DFT results

[GGA-PBEsol] SrCu2 (space group P6/mmm): ρ(300 K) = 7.5 μΩ cm
[GGA-PBEsol] Mo4CuGa (space group I422), in the unit cell of Ta4CuGa: ρ(300 K) = 117.8 μΩ cm
[r²SCAN] AlB2-type yttrium diboride: ρ(300 K) = 14.5 μΩ cm [observed: resistivity 39 μΩ cm (298 K)]
[r²SCAN] Ti4SiC2Sb (space group P-6m2): ρ(300 K) = 21.2 μΩ cm
[GGA-PBEsol] Hf3TiCN2 (space group I4mm): ρ(300 K) = 36.1 μΩ cm
[GGA-PBEsol] Pt3Rh (space group Pm-3m): ρ(300 K) = 8.2 μΩ cm
[GGA-PBEsol] LaPt2Ag3 (space group P6/mmm): ρ(300 K) = 11.1 μΩ cm
[r²SCAN] Sc2SbTe (space group R-3m): ρ(300 K) = 24.8 μΩ cm
[GGA-PBEsol] YCu2Sn (space group Fm-3m): ρ(300 K) = 13.2 μΩ cm
[r²SCAN] Ta2ZrN3 (space group P-62c): ρ(300 K) = 28.6 μΩ cm
[GGA-PBEsol] AuCu4Sn (space group F-43m): ρ(300 K) = 12.0 μΩ cm
[GGA-PBEsol] HfTiCSb (space group P63mc): ρ(300 K) = 22.7 μΩ cm
[GGA-PBEsol] AgCu6In (space group P-6m2): ρ(300 K) = 4.3 μΩ cm
[r²SCAN] HfZr2Pd (space group P4/mmm): ρ(300 K) = 44.8 μΩ cm
[GGA-PBEsol] Sc2CSe (space group P63/mmc) (remark: doubtful): ρ(300 K) = 48.0 μΩ cm
[r²SCAN] LaCuGe3 (space group I4mm): ρ(300 K) = 21.4 μΩ cm
[GGA-PBEsol] TiNbAl6 (space group P4/mmm): ρ(300 K) = 18.2 μΩ cm
[r²SCAN] Ti2NP (space group R3m) (remark: doubtful): ρ(300 K) = 23.2 μΩ cm
[r²SCAN] Sc3S2 (space group R-3m), -1.2% [0001] uniaxial strain: ρ(300 K) = 88.4 μΩ cm
[GGA-PBEsol] Mg2ScZn (space group F-43m): ρ(300 K) = 14.0 μΩ cm
[r²SCAN] Ru4CoAl5 (space group P4/mmm): ρ(300 K) = 9.3 μΩ cm
[GGA-PBEsol] MoGe (space group P4/nmm): ρ(300 K) = 18.1 μΩ cm
[GGA-PBEsol] LaMgAg2In2 (space group P-3m1), in the unit cell of SrMgAg2In2: ρ(300 K) = 39.5 μΩ cm
[GGA-PBEsol] Hf2InC MAX phase (space group P63/mmc): ρ(300 K) = 12.0 μΩ cm [observed: resistivity 20 μΩ cm (polycrystal, 295 K)]